DFT results

Y₂GeTe₄ [No. 166]; r2SCAN+rVV10; calculated lowest direct bandgap 1.43 eV
Cu₂Mg₃O₅ [No. 12]; r2SCAN+U; calculated lowest direct bandgap 2.45 eV
tellurium dioxide [No. 19]; HSE06 hybrid DFT; calculated lowest direct bandgap 4.27 eV [lab value: TeO2 (alpha-TeO2 (paratellurite), P41212): smallest direct gap 3.79 eV (powder, diffuse reflectance spectroscopy)]
yttrium zirconate [No. 2]; r2SCANh; calculated lowest direct bandgap 5.01 eV; calculated band gap in the presence of spin-orbit coupling 4.77 eV; mass density 5.46 g/cc; decomposition energy (negative if stable) 49 meV per atom
LiMgCdInTe₄ [No. 82]; HSE06 hybrid DFT; calculated lowest direct bandgap 2.31 eV; mass density 4.69 g/cc
rutile hafnium oxide [No. 136]; r2SCAN+rVV10; calculated lowest direct bandgap 4.53 eV [lab value: HfO2 (monoclinic, P21/c): smallest direct gap 5.61 eV (powder, 300 K, diffuse reflectance)]
HfRuTaO7 [Cc]; r2SCAN+rVV10; calculated lowest direct bandgap 0.96 eV
defect chalcopyrite zinc gallium telluride; HSE06 hybrid DFT; calculated lowest direct bandgap 1.99 eV; calculated band gap in the presence of spin-orbit coupling 1.50 eV [lab value: band gap 1.35 eV (defect chalcopyrite, 298 K, structure uncertain)]
AgTiF₆ [No. 83]; HSE06 hybrid DFT; calculated lowest direct bandgap 2.92 eV
VSeS [No. 186]; HSE06 hybrid DFT; calculated lowest direct bandgap 0.92 eV
chalcopyrite copper aluminum diselenide; HSE06 hybrid DFT; calculated lowest direct bandgap 2.33 eV; calculated band gap in the presence of spin-orbit coupling 2.28 eV [lab value: band gap 2.7 eV (chalcopyrite, direct), band gap 2.6 eV]
FeScGaAlN4 [P21]; r2SCAN meta-GGA; calculated lowest direct bandgap 1.89 eV